Computed values

1. BaAgSi (P213), Ca substituting for Ba, 1 in 8: DFT (PBEsol) density of states N(E) averaged over approximately E_F ± 0.4 eV 0.499 states/eV per atom
2. RuAl2 (No. 139), Ru-site Mg (Mg_Ru), substituted fraction x = 1/9: HSE06 hybrid DFT computed largest energy gap near the Fermi level 0.486 eV, computed ε(lowest unoccupied) − ε(highest occupied) 0.486 eV; vs expt.: undoped RuAl2 (Fddd): band gap = 0.3 eV (polycrystal, 95% dense, Arrhenius fit of resistivity above 500 K)
3. ScZrPd4Ga2 (No. 187): r2SCAN+SOC density of states N(E) averaged over approximately E_F ± 0.4 eV 0.537 states/eV per atom
4. Pb5SSe4(0 0 1) slab (No. 87), 12.1 Å thick film: HSE06 hybrid DFT computed lowest direct band-gap energy E_dir 1.696 eV
5. CmO2(3 1 1) slab (No. 225), 9.7 Å thick film: PBEsol+SOC (remark: doubtful) density of states N(E) averaged over approximately E_F ± 0.2 eV 0.664 states/eV per atom
6. mcbirneyite (copper(II) orthovanadate), vanadium-site P (P_V), substituted fraction x = 1/4: r2SCAN meta-GGA computed largest energy gap near the Fermi level 0.871 eV, computed ε(lowest unoccupied) − ε(highest occupied) 0.871 eV; vs expt.: undoped Cu3V2O8 (P-1): band gap = 2.18 eV (powder, diffuse reflectance)
7. GaAl3Sb4 (No. 9), Al-site Ti (Ti_Al) (site 1 of 3), substituted fraction x = 1/12: HSE06 hybrid DFT net spin magnetisation per cell 1 Bohr magnetons, largest local magnetic moment (spin contribution) 0.982 Bohr magnetons
8. LaYBi (No. 139), La-site Sr (Sr_La), substituted fraction x = 1/10: DFT (PBEsol) substitutional energy 0.70 eV
9. V2Mo2C3 (C2/m), (001) surface, 15.2 Å film: r2SCAN meta-GGA density of states N(E) averaged over approximately E_F ± 0.2 eV 0.564 states/eV per atom
10. LiFe2P2 (No. 69): r2SCAN meta-GGA density of states N(E) averaged over approximately E_F ± 0.4 eV 0.597 states/eV per atom
11. L21 MnPd2In(1 1 0) slab, 4.5 Å thick film: HSE06 hybrid DFT near-E_F spin polarization -15.46 %, largest local magnetic moment (spin contribution) 4.566 Bohr magnetons
12. MoFeIr6 (No. 123), Mo-site Nb (Nb_Mo), substituted fraction x = 1/4: PBEsol+SOC (remark: not the ground state) density of states N(E) averaged over approximately E_F ± 0.4 eV 0.872 states/eV per atom, net spin magnetisation per cell 13.35 Bohr magnetons, largest local magnetic moment (spin contribution) 2.819 Bohr magnetons, largest magnitude of the atomic orbital moment μ_L 0.095 Bohr magnetons